## Sn4Te5SSe2, sheet
GGA-PBE results
calculated bandgap: 0.00 eV

## rhombohedral MgZnO2(11-20) slab (R-3m, No. 166), 4.5 Å film
HSE06@PBE results
calculated bandgap: 1.94 eV
measured: Mg0.5Zn0.5O (alloy): band gap 4.5 eV (film)

## Ge3Sn (P-3m1), (10-10) surface, 10.8 Å film, hydrogen-capped
HSE06 hybrid DFT results
calculated bandgap: 0.96 eV

## tetragonal LaSi2TaO8 (I-4m2, No. 119)
HSE06@PBE results
calculated bandgap: 4.96 eV

## rhombohedral In2AlGaO6 (R3, No. 146)
GGA-PBEsol results
calculated bandgap: 2.12 eV

## monoclinic In3GaTe2Se2 (Cm, No. 8), sheet, 2 layers
PBE+D3 results
calculated bandgap: 0.80 eV

## CuPt-ordered InAlP2(11-20) slab, 4.0 Å film
HSE06@PBE results
calculated bandgap: 2.79 eV
measured: In0.5Al0.5P (zincblende random alloy, F-43m): smallest direct gap 2.6 eV (film, low-temperature optical absorption)

## Rb2BiSbAl2O7 (P3m1)
PBE0@PBE results
calculated bandgap: 5.31 eV